DFT results

1. SiGe5N8 [Pm], +0.75% uniaxial strain along [001]: r2SCAN calculated direct gap E$_g$,dir 2.969 eV
2. Cu$_2$HgSnS$_4$ [Pmn2$_1$]: HSEsol calculated direct gap E$_g$,dir 0.566 eV [expt.: Cu2HgSnS4 (I-42m): band gap 0.9 eV (powder, diffuse reflectance)]
3. ordered WS$_{1.25}$Se$_{0.75}$ [Cm], Cm site ordering, fraction of unlike pairs = 25%: PBE+D3(BJ) calculated direct gap E$_g$,dir 1.361 eV
4. In3AlN4 [Pc], +2% biaxial strain in the (001) plane: r2SCAN calculated direct gap E$_g$,dir 0.593 eV
5. SC16 AlAs: HSE06 calculated direct gap E$_g$,dir 0.994 eV [expt.: AlAs (zincblende, F-43m): smallest direct gap 2.95 eV (300 K)]
6. GeSiN$_2$O [Cm], ε$_{biax}$ = -3.6% in the (001) plane, all other strains zero: SCAN calculated direct gap E$_g$,dir 5.309 eV
7. ordered Mg$_{0.5}$Cd$_{0.5}$Se$_{0.25}$Te$_{0.75}$ [Amm2], -1% uniaxial strain parallel to [001]: HSE06 calculated direct gap E$_g$,dir 1.960 eV
8. Si5Ge4Sn [R3m], at 2 GPa: LAK (remark: doubtful: the gap is so narrow that the bands may be crossed or inverted) calculated direct gap E$_g$,dir 0.335 eV
9. cubic SrTiO3 [Pm-3m], +1.5% uniaxial strain along [001], other dimensions held: PBE calculated direct gap E$_g$,dir 2.142 eV [expt.: unstrained SrTiO3 (cubic perovskite, Pm-3m): smallest direct gap 3.75 eV (Γ-Γ)]
10. ordered Si$_{0.5}$Ge$_{0.5}$ [R$\bar{3}$m], +0.5% (0001) biaxial strain: PBE0@PBE calculated direct gap E$_g$,dir 1.910 eV
11. Li2TaNbO6 [R3], at 12 GPa: GLLB-SC calculated direct gap E$_g$,dir 6.649 eV
12. ZrPt$_3$S$_4$Se$_4$ [P2/m]: HSE06@PBE calculated direct gap E$_g$,dir 1.123 eV
13. Sn$_3$ZnO$_4$, freestanding sheet, isotropic in-plane strain of +4.5%: HSE06@PBE calculated direct gap E$_g$,dir 3.509 eV
14. ordered W$_{0.75}$Mo$_{0.25}$Se$_2$ [Pmm2], ε$_{biax}$ = +4.5% in the (010) plane, all other strains zero: HSE06@PBE calculated direct gap E$_g$,dir 1.507 eV
15. ordered ZnS$_{0.5}$Se$_{0.5}$ [R3m], at a pressure of 3 GPa: GLLB-SC calculated direct gap E$_g$,dir 2.650 eV
16. rhombohedral Ba$_2$BiTaO$_6$: B3LYP+D3(BJ)-ATM calculated direct gap E$_g$,dir 4.061 eV [expt.: Ba2BiTaO6 (R-3): band gap 3.2 eV (film, 40 nm, optical absorption)]
17. zinc-blende CdS [F-43m], at 1 GPa: PBE calculated direct gap E$_g$,dir 1.076 eV [expt.: CdS (sphalerite, F-43m) at ambient pressure: band gap 2.42 eV (298 K)]
18. Y$_2$InN$_3$ [P$\bar{3}$m1], +1% uniaxial strain parallel to [0001]: HSE06@PBE calculated direct gap E$_g$,dir 1.899 eV
19. NaCl-type YbSe: r2SCAN0 calculated direct gap E$_g$,dir 2.264 eV
20. LiI [Fm-3m]: GLLB-SC calculated direct gap E$_g$,dir 7.327 eV [expt.: band gap 6.1 eV (NaCl structure)]
21. K$_2$PdC$_2$ [P$\bar{3}$m1], lattice parameters set to Rb$_2$PdC$_2$ values: PBEsol calculated direct gap E$_g$,dir 1.237 eV [expt.: unstrained K2PdC2 (P-3m1): smallest direct gap 2.55 eV (powder, diffuse reflectance)]
22. Mg$_2$Hg$_4$S$_5$Se [P3m1]: HSE06@PBE calculated direct gap E$_g$,dir 0.957 eV
23. K$_2$CaSiO$_4$ [I$\bar{4}$2m]: PBE0@PBE calculated direct gap E$_g$,dir 6.272 eV
24. ordered Mg$_{0.6}$Cd$_{0.2}$Hg$_{0.2}$S$_{0.2}$Se$_{0.8}$ [Pm], ε$_{biax}$ = +2.4% in the (001) plane, all other strains zero: PBEsol calculated direct gap E$_g$,dir 0.561 eV
25. Ba$_2$SrSi$_6$N$_2$O$_{12}$ [P3]: HSE06@PBE calculated direct gap E$_g$,dir 6.581 eV
26. scheelite-type YVO$_4$: HSE06 calculated direct gap E$_g$,dir 4.332 eV [expt.: YVO4 (I41/amd): band gap 3.8 eV]
27. ordered Zr$_{0.5}$Ti$_{0.5}$O$_2$ [Pmmn]: PBE calculated direct gap E$_g$,dir 2.300 eV [expt.: Zr0.5Ti0.5O2 (alloy, Pbcn): band gap 3.65 eV (diffuse reflectance at room temperature)]
28. Cu$_2$CdSnO$_4$ [C2/m]: SCAN calculated direct gap E$_g$,dir 0.684 eV
29. TlRbH$_2$ [P4/mmm], lattice parameters set to CsRbH$_2$ values: WC+SOC calculated direct gap E$_g$,dir 0.640 eV
30. InGa$_3$Al$_2$As$_6$ [P3m1]: PBEsol calculated direct gap E$_g$,dir 0.276 eV
31. ordered PbS$_{0.5}$Se$_{0.25}$Te$_{0.25}$ [P2/m]: PBE calculated direct gap E$_g$,dir 0.354 eV
32. 27R-SiC, under uniaxial strain of +1.5% in the [1$\bar{1}$00] direction, other dimensions fixed: PBE calculated direct gap E$_g$,dir 3.134 eV [expt.: unstrained SiC (cubic, F-43m): smallest direct gap 6.0 eV (300 K)]